Calculated properties

[GGA-PBEsol] Ba2ZrPtO6 (space group Fm-3m): Poisson's ratio (Hill average) = 0.273, longitudinal speed of sound in a polycrystal = 6.126 km/s, transverse speed of sound in a polycrystal = 3.424 km/s, elastic Debye temperature = 475.8 K
[LDA] CaZnSn (space group P63mc), at 0.5 GPa: volume = 21.8 Å³ per atom [experiment: CaZnSn (P63mc) at ambient pressure: volume = 23.86 Å³/atom (diffraction)]